Computed values

DD-r2SCANH with spin-orbit coupling predicts that Pd2S3Se (P1, triclinic) has a DD-r²SCANH Eg(min. direct) − Eg(fundamental) of 0.38 eV.
rev-vdW-DF2 gives Ba2Br2Cu3O4 (I4/mmm, tetragonal) a ΔHf of -1.5 eV atom⁻¹.
DFT (r2SCAN) predicts that AcNbO4 (actinium niobium oxide) (I4_1/a, tetragonal) has a modulus of rigidity of 36 GPa and an E-modulus of 98 GPa.
DFT-PBE predicts that Li2SnF6 (lithium tin fluoride) (Immm, orthorhombic) has a net magnetic moment μ of 0.0 μB/atom.
DFT (r2SCAN) predicts that KCu2NbSe4 (Ama2) has a decomposition energy for Se(s) loss of 0.84 eV per Se atom and a first-stage gravimetric selenium release capacity of 13.7 %.
r2SCAN+rVV10 gives SrPbF6 (strontium lead fluoride) (R-3, rhombohedral) a volume of 13 Å^3/atom. As measured, SrPbF6 (P42/mmc) has a volume of 15.20 Å³/atom (diffraction).
DFT (r2SCAN) predicts that Mg2VO4 (magnesium vanadium oxide) (Imma, orthorhombic) has a volume of 10 Å^3/atom.
diffusion Monte Carlo on cohesion (with LDA's fixed nodes, against r2SCAN+rVV10) predicts that B4C (Cm, monoclinic) has a change in cohesive energy on going from DFT to diffusion QMC of -0.23 eV atom⁻¹.